Computed values

GLLB-SC run on HfO₂ in No. 154 finished: computed bandgap energy = 8.94 eV [measured: HfO2 (amorphous): band gap = 5.7 eV (electron energy loss spectroscopy)]
HSE06@PBE run on AlB₂N₂P in No. 119, -2.4% biaxial strain parallel to (001) finished: computed bandgap energy = 1.83 eV
PBE run on BN in P-6m2 finished: computed bandgap energy = 0.00 eV [measured: BN (hexagonal (α-BN), P63/mmc): band gap = 6.0 eV (approximate)]
PBEsol run on CsCl-type AgSc, +3% strain along [001], no Poisson relaxation finished: computed bandgap energy = 0.00 eV
GW (G₀W₀@PBE) run on LiI in No. 225 finished: computed bandgap energy = 5.91 eV [measured: band gap = 6.0 eV]
LDA run on rock-salt ZrN, under an applied pressure of 5 GPa finished: computed bandgap energy = 0.00 eV [measured: ZrN (NaCl type, Fm-3m) at ambient pressure: band gap = 0 eV (a metal, no gap)]
GW (G₀W₀@PBE) run on MgTe in Fm-3m finished: computed bandgap energy = 1.25 eV [measured: MgTe (F-43m): band gap = 3.6 eV]
r2SCAN+SOC run on HfVWC2 in R3m finished: computed bandgap energy = 0.00 eV
GW (G₀W₀@PBE) run on half-Heusler TiNiGe in F-43m finished: computed bandgap energy = 0.97 eV
PW91 run on half-Heusler TiNiSn in F-43m finished: computed bandgap energy = 0.45 eV
HSE06 run on zinc-blende BeTe, [111] axis strained uniaxially by +1% finished: computed bandgap energy = 2.59 eV [measured: unstrained BeTe (F-43m): band gap = 2.8 eV (indirect)]
HSE06 run on SnKP in No. 194 finished: computed bandgap energy = 0.00 eV